Li2TaNbO6 (Fm-3m)
functional: PBEsol
remark: without LO-TO splitting
highest-frequency Γ mode without LO–TO splitting: 977 1/cm

hcp Ag (P6<sub>3</sub>/mmc), -2.4% isotropic strain within the (0001) plane
functional: PBE
remark: without LO-TO splitting
highest-frequency Γ mode without LO–TO splitting: 155 1/cm

CuZnAs (F-43m)
functional: SevenNet-l3i5 (machine-learned potential)
remark: without LO-TO splitting
highest-frequency Γ mode without LO–TO splitting: 149 1/cm

Sr<sub>3</sub>CoIrO<sub>6</sub> (R-3c)
functional: CHGNet 0.3.0 (machine-learned potential)
remark: without LO-TO splitting
highest-frequency Γ mode without LO–TO splitting: 565 1/cm

LaSc2LuO6 (R32)
functional: SevenNet-0 (machine-learned potential)
remark: without LO-TO splitting
highest-frequency Γ mode without LO–TO splitting: 665 1/cm

Ir2Pd (I4/mmm)
functional: LDA
remark: without LO-TO splitting
highest-frequency Γ mode without LO–TO splitting: 205 1/cm

Mn<sub>2</sub>Ni<sub>4</sub>ZnGe (C2/m)
functional: MACE-MPA-0 (machine-learned potential)
remark: without LO-TO splitting
highest-frequency Γ mode without LO–TO splitting: 247 1/cm

Al<sub>2</sub>NP (P3m1), -1.2% isotropic strain within the (0001) plane
functional: PBE
remark: without LO-TO splitting
highest-frequency Γ mode without LO–TO splitting: 624 1/cm

TiMoCo<sub>2</sub> (Fm-3m)
functional: PET-OMat-S (machine-learned potential)
remark: without LO-TO splitting
highest-frequency Γ mode without LO–TO splitting: 232 1/cm

K<sub>2</sub>LiTe<sub>3</sub> (Cmcm)
functional: PET-OMat-S (machine-learned potential)
remark: without LO-TO splitting
highest-frequency Γ mode without LO–TO splitting: 194 1/cm

BaSiSO<sub>6</sub> (F-43m)
functional: MACE-MPA-0 (machine-learned potential)
remark: without LO-TO splitting
highest-frequency Γ mode without LO–TO splitting: 580 1/cm

GaN, ε<sub>biax</sub> = +2% in the (0001) plane, all other strains zero
functional: r²SCAN
remark: without LO-TO splitting
highest-frequency Γ mode without LO–TO splitting: 670 1/cm
measured: unstrained GaN (P63mc): highest zone-centre phonon 692 cm⁻¹ (300 K, inelastic x-ray scattering)

NaScF<sub>4</sub> (R-3m)
functional: SevenNet-0 (machine-learned potential)
remark: without LO-TO splitting
highest-frequency Γ mode without LO–TO splitting: 455 1/cm

Zn<sub>2</sub>PBr, nanosheet
functional: PET-OMAD-S (machine-learned potential)
remark: without LO-TO splitting
highest-frequency Γ mode without LO–TO splitting: 362 1/cm

Sr2ZrSnO6 (Amm2)
functional: rigid-ion Morse (force field)
remark: doubtful; without LO-TO splitting
highest-frequency Γ mode without LO–TO splitting: 918 1/cm

SrCd3Se4 (Pm-3m)
functional: PET-OMat-S (machine-learned potential)
remark: without LO-TO splitting
highest-frequency Γ mode without LO–TO splitting: 210 1/cm

δ-AuSn (P63/mmc), -4.5% biaxial strain in the (11-20) plane, other dimensions held
functional: PBEsol
remark: without LO-TO splitting
highest-frequency Γ mode without LO–TO splitting: 218 1/cm

ZrSiC<sub>2</sub> (R3m)
functional: PBEsol
remark: without LO-TO splitting
highest-frequency Γ mode without LO–TO splitting: 764 1/cm

low cristobalite (SiO<sub>2</sub>)
functional: PBEsol
remark: without LO-TO splitting
highest-frequency Γ mode without LO–TO splitting: 1184 1/cm
measured: highest zone-centre phonon 1196 cm⁻¹ (powder, infrared spectroscopy)

Pd<sub>4</sub>Au<sub>3</sub>Ag (C2/m)
functional: EAM (force field)
remark: without LO-TO splitting
highest-frequency Γ mode without LO–TO splitting: 179 1/cm

BiSbSTe<sub>2</sub> (R3m)
functional: PBE+D3(BJ)
remark: without LO-TO splitting
highest-frequency Γ mode without LO–TO splitting: 196 1/cm

Ca<sub>2</sub>TiTaO<sub>6</sub> (I4/m)
functional: MACE-MPA-0 (machine-learned potential)
remark: without LO-TO splitting
highest-frequency Γ mode without LO–TO splitting: 722 1/cm

CsCl (Pm-3m), -4.5% isotropic strain within the (110) plane
functional: MS2
remark: without LO-TO splitting
highest-frequency Γ mode without LO–TO splitting: 136 1/cm
measured: CsCl (Pm-3m): highest zone-centre phonon 101 cm⁻¹ (film, far-infrared transmission)

HfSnS4 (P-3m1), -1.2% biaxial strain in the (0001) plane
functional: PBE+D3(BJ)
remark: without LO-TO splitting
highest-frequency Γ mode without LO–TO splitting: 362 1/cm

NaCl, +1% strain applied along the [001] axis
functional: PET-MAD-S 1.6 (machine-learned potential)
remark: without LO-TO splitting
highest-frequency Γ mode without LO–TO splitting: 176 1/cm
measured: NaCl (Fm-3m): highest zone-centre phonon 164 cm⁻¹ (film, far-infrared transmission)

Be<sub>2</sub>ZnCd<sub>3</sub>Se<sub>6</sub> (P1)
functional: SevenNet-0+D3(BJ) (machine-learned potential)
remark: without LO-TO splitting
highest-frequency Γ mode without LO–TO splitting: 511 1/cm

cubic BaZrO<sub>3</sub>, under 1.5 GPa
functional: LDA
remark: without LO-TO splitting
highest-frequency Γ mode without LO–TO splitting: 535 1/cm
measured: BaZrO3 (cubic perovskite, Pm-3m) at ambient pressure: highest zone-centre phonon 516 cm⁻¹ (single crystal, infrared reflectivity with Kramers-Kronig analysis)

MoTe2, sheet
functional: r²SCAN
remark: without LO-TO splitting
highest-frequency Γ mode without LO–TO splitting: 293 1/cm

In<sub>2</sub>SeS, nanosheet, -1% in-plane biaxial strain
functional: PBE
remark: without LO-TO splitting
highest-frequency Γ mode without LO–TO splitting: 270 1/cm

Al<sub>2</sub>BN<sub>3</sub>, nanosheet, -2% in-plane biaxial strain
functional: PBE
remark: without LO-TO splitting
highest-frequency Γ mode without LO–TO splitting: 1237 1/cm

GaAlB<sub>2</sub>Sb<sub>4</sub> (Pmm2)
functional: rVV10
remark: without LO-TO splitting
highest-frequency Γ mode without LO–TO splitting: 636 1/cm

Cd2Hg2S3Se (P3m1), +2% biaxial strain in the (10-10) plane
functional: r²SCAN
remark: without LO-TO splitting
highest-frequency Γ mode without LO–TO splitting: 279 1/cm